{"compound": "orthorhombic osmium diboride", "system": "neutral native boron interstitial (B_i), Os-rich limit, 24-atom supercell", "method": "rSCAN", "remark": "doubtful: it includes the strain energy of another functional's geometry", "defect formation enthalpy ΔHf [eV]": 4.22}
{"compound": "WMo2", "space_group": "P-3m1", "system": "Zr substituting for W, 11.1% Zr", "method": "DFT-r2SCAN", "unit-cell edge length a [angstrom]": 4.482, "c [angstrom]": 2.750, "average nearest-neighbor distance at the 8-coordinate dopant site [angstrom]": 2.795, "relative change in volume per atom [%]": 1.037}
{"compound": "C15 HfNi2", "space_group": "Fd-3m, cubic", "method": "DFT (LDA)", "N(E) within ~0.4 eV of EF [states/eV per atom]": 0.774}
{"compound": "Ga2Al3As2Sb3", "space_group": "Cm", "method": "DFT-PBE", "ΔEf [eV per atom]": -0.24}
{"compound": "3R-tungsten disulfide", "space_group": "R3m, rhombohedral", "system": "isolated sheet, 1-layer slab", "method": "MACE-MPA-0 (machine-learned potential)", "remark": "doubtful: it includes the strain energy of another functional's geometry", "ΔEf [eV per atom]": -0.83}
{"compound": "orthorhombic Hf2NbN3 (hafnium niobium nitride)", "space_group": "Immm, orthorhombic", "system": "(001) surface, film 4.7 angstroms in thickness", "method": "DFT-PBEsol", "E_surf [J/m²]": 3.02}
{"compound": "rock-salt scandium nitride (001)", "system": "film 13.5 angstroms in thickness", "method": "DFT-PBEsol", "remark": "doubtful: it includes the strain energy of another functional's geometry", "E_surf [J/m²]": 1.38}
{"compound": "L12 CoNi3", "system": "neutral nickel-site vacancy (V_Ni), supercell size: 32 atoms", "method": "DFT-r2SCAN", "remark": "doubtful: the cells may be in different spin or electronic states, so their differences needn't come from the stated change", "N(E) within ~0.4 eV of EF [states/eV per atom]": 1.098, "spin polarisation in the vicinity of the Fermi level [%]": -75.48, "net spin magnetization integrated over the cell [μB]": 32.48, "largest on-site spin moment [μB]": 2.053}
{"compound": "3C-gallium phosphide", "measured": "volume = 20.24 Å³/atom (diffraction)", "method": "PET-OMat-S (machine-learned potential)", "V/N [A^3/atom]": 20.9}
{"compound": "Hg4Te3S", "space_group": "P-43m", "method": "DFT-PBEsol", "B0 [GPa]": 45}
{"compound": "cubic silver", "space_group": "Fm-3m, cubic", "method": "WC", "N(E) within ~0.2 eV of EF [states/eV per atom]": 0.263, "mean Fermi velocity ⟨vF⟩ [10⁵ m/s]": 14.17}
{"compound": "Ti3VSi2C2", "space_group": "P3m1", "system": "neutral C vacancy (next to 3 Ti and 3 V), 32-atom cell, from the pure elements", "method": "DFT-r2SCAN", "remark": "doubtful", "defect formation enthalpy ΔHf [eV]": 2.64}